First-principles data

| Compound | Space group | Case | Theory | Remark | Result | experimental value |
|---|---|---|---|---|---|---|
| Cu2HgBr3I | P1 | - | PET-OMAD-S (machine-learned potential) | - | volume 28.2 Å³ per atom | - |
| Ti4PtCu | P4/mmm | - | EAM (force field) | - | lowest optical-branch frequency at the BZ center (negative for an imaginary mode) 90.36 1/cm | - |
| Cu2SiS3 | Imm2 | biaxially strained by -0.75% in the (010) plane | DD-PBE0 | - | computed band gap Eg 1.15 eV | unstrained Cu2SiS3 (Cc): band gap 2.56 eV (powder) |
| HgTlInSnBr4 | Cm | - | DFT (PBEsol) | - | transverse elastic wave velocity in the polycrystal 1.102 km/s; Debye temperature from elastic constants 116.9 K | - |
| Cd5SSe2Te2 | R3m | - | hybrid DFT (HSE06) | - | computed minimum direct band gap 1.006 eV | - |
| CdBe3SeTe3 | Amm2 | - | DFT (r2SCAN) | - | computed band gap Eg 2.23 eV | - |
| MgRh5 | R32 | 12 GPa | r2SCAN+D3(BJ) | - | average DOS within approximately ±0.2 eV of the Fermi level 1.262 states/eV per atom | - |
| Cs2AuH5 | I4mm | - | PET-OMat-S (machine-learned potential) | - | B0 10 GPa | - |
| chalcopyrite silver aluminum telluride | - | -0.8% uniaxial strain parallel to [110] | r2SCAN+SOC | - | volume 30.7 Å³ per atom | unstrained AgAlTe2 (I-42d): volume 29.31 Å³/atom (diffraction) |
| Tl2AgRhH6 | P-3m1 | - | HISS | without LO-TO splitting | highest optical phonon frequency at Γ 1890 1/cm | - |
| RuIr3 | Pm-3m | - | vdW-DF3-opt2 | - | formation energy per atom -0.03 eV atom⁻¹ | - |
| CdZnAlIn3O8 | R3m | - | Hartree-Fock | - | frequency of the highest optical mode at Γ in the computed cell 750.7 1/cm | - |
| Ta2Al3Pb | Fmmm | - | optB88-vdW | - | formation energy per atom 0.17 eV atom⁻¹ | - |
| strontium orthostannate (Sr2SnO4) | Cmce | biaxially strained by -3% in the (100) plane | r2SCAN+D3(BJ) | - | elastic strain energy 22.65 meV/atom; mean in-plane normal stress in the tension-positive convention -8.573 GPa | - |
| In4O5Te | C2/m | - | DFT (r2SCAN) | - | lowest optical-branch frequency at the BZ center (negative for an imaginary mode) -84.33 1/cm | - |
| Cd4SSe2Te | P-4m2 | - | PET-OMAD-S (machine-learned potential) | - | lowest optical-branch frequency at the BZ center (negative for an imaginary mode) 31.97 1/cm | - |
| VPd5 | Cmmm | - | hybrid DFT (HSE06) | without LO-TO splitting | highest optical phonon frequency at Γ 218 1/cm | - |
| chalcostibite copper antimony disulfide | - | biaxially strained by -1.6% in the (001) plane | WC | - | volume 20.1 Å³ per atom | unstrained CuSbS2 (Pnma): volume 20.70 Å³/atom (diffraction) |
| Lu2Hf2O5Se2 | I4/mmm | at the lattice parameters of La2Hf2O5Se2 | DFT (PBEsol) | - | static dielectric constant 31.9 | - |
| In3YSb2Te6 | Cm | - | hybrid DFT (HSE06) | - | computed minimum direct band gap 1.047 eV | - |
| Ta2WMoP4 | P-6m2 | - | DFT (r2SCAN) | - | phonon contribution to the basal-plane electrical resistivity at 300 K 19.31 μΩ cm; phonon-limited electrical resistivity ρc at 300 K 13.66 μΩ cm; e-ph coupling constant 0.326; electron mean free path (EMFP) at 300 K 7.884 nm | - |
| Cs3RbBr4 | Cmmm | - | DFT (r2SCAN) | - | electron effective mass m* 0.39 m₀ | - |
| BiSbAs2 | R3m | -1% uniaxial strain parallel to [1-100] | rVV10 | without LO-TO splitting | highest optical phonon frequency at Γ 203 1/cm | - |
| Cs2Mg2Si2O7 | P-31m | - | DFT (PBEsol) | - | lowest optical-branch frequency at the BZ center (negative for an imaginary mode) 53.23 1/cm; ⟨ε∞⟩ 3.459; isotropic average of the lattice thermal conductivity tensor at 300 K 3.474 W m-1 K-1; lattice thermal conductivity κ⊥ (normal to c) at 300 K 2.618 W m-1 K-1; lattice thermal conductivity κL along c at 300 K 5.186 W m-1 K-1; isotropic average of the lattice thermal conductivity tensor at 300 K in the absence of isotopic disorder 3.497 W m-1 K-1 | - |
| LaCuN | P4/nmm | - | DFT (PBEsol) | - | ρ × λ parallel to the c axis 8.961 10⁻¹⁶ Ω m² | - |
| SnHg2Zn2Te5 | R3m | - | r2SCAN+D3(BJ) | - | computed minimum direct band gap 0.434 eV | - |
| Ga2SiS | I-42d | -1% uniaxial strain parallel to [100] | r2SCAN-L | - | elastic strain energy 0.322 meV/atom; longitudinal stress in uniaxial tension (+) or compression (−) -0.632 GPa | - |
| Ga2Al2As3Sb | Amm2 | - | PET-MAD-S 1.6 (machine-learned potential) | - | volume 24.4 Å³ per atom | - |
| VSiC2 | R3m | - | DFT (PBEsol) | - | formation energy per atom 0.08 eV atom⁻¹ | - |
| SnSi4C5 | Imm2 | - | AK13 | - | hole effective mass (harmonic mean over directions) 0.659 m₀ | - |
| Sn2Sb2Se5 | Cm | - | PBEsol+D3(BJ) | - | volume 26.0 Å³ per atom | - |
| KAuSe2 | P4/mbm | - | SevenNet-0 (machine-learned potential) | - | volume 29.1 Å³ per atom | volume 27.16 Å³/atom (diffraction) |